{"compound": "FeMg3S8", "space_group": "R-3", "system": "-1.5% biaxial strain in the (11-20) plane", "method": "DFT (r2SCAN)", "calculated smallest direct gap [eV]": 1.412}
{"compound": "hexagonal close-packed Ca", "system": "hexagonal close-packed starting structure", "method": "DFT-PBEsol", "volume per atom [Å³/atom]": 40.8, "measured": "Ca (Fm-3m): volume 43.34 Å³/atom (diffraction)"}
{"compound": "Cr4NiMgO8", "space_group": "#216", "system": "biaxial ε∥ = +2.4%, (111) plane", "method": "DFT-PBEsol", "remark": "doubtful: a reported test of magnetic order or of stability may not show what is said of it", "maximum site-projected spin moment [μ_B]": 2.345}
{"compound": "InCu2ScO4", "space_group": "#164", "method": "DFT-PBEsol", "softest optical mode frequency at q = 0 (negative if unstable) [1/cm]": 43.36}
{"compound": "WRuO5", "space_group": "#123", "method": "DFT-PBEsol", "N(E) within ~0.4 eV of EF [states/eV per atom]": 0.490, "spin polarisation near the Fermi level [%]": 18.52, "maximum site-projected spin moment [μ_B]": 0.555, "total energy with respect to the I4mm-ordered phase [meV atom⁻¹]": -5.039}
{"compound": "TiNb2HfO8", "space_group": "#35", "method": "DFT-PBE", "magnetization M [Bohr magnetons per atom]": 0.15}
{"compound": "Hf2CSi", "space_group": "Pmmn", "method": "vdW-DF", "remark": "doubtful: it includes the strain energy of another functional's geometry", "ΔHf [eV/atom]": -0.68}
{"compound": "InTe", "space_group": "#221", "method": "DFT-PBE", "average band velocity magnitude at EF [10⁵ m/s]": 7.980}
{"compound": "MoHfN2", "space_group": "#187", "method": "MACE-MPA-0 (machine-learned potential)", "remark": "doubtful: it relaxed to a cell whose proportions differ from the given one's by over 8%", "softest optical mode frequency at q = 0 (negative if unstable) [1/cm]": -71.20}
{"compound": "Sn3Mg2S4Se", "space_group": "#44", "method": "PET-OMat-S (machine-learned potential)", "softest optical mode frequency at q = 0 (negative if unstable) [1/cm]": -84.84}
{"compound": "Mo2STe3", "space_group": "#164", "method": "rev-vdW-DF2", "a-axis lattice constant [Å]": 3.439, "cell length c [Å]": 27.34, "volumetric mass density [g/cm^3]": 7.194, "⟨dNN⟩ [Å]": 2.632}
{"compound": "LaLuTe6", "space_group": "#38", "system": "under uniaxial strain of +2.4% in the [100] direction", "method": "PBE+D3(BJ)", "first-shell Lu bond distance (max.) [Å]": 3.290, "average Poisson strain [%]": -0.890}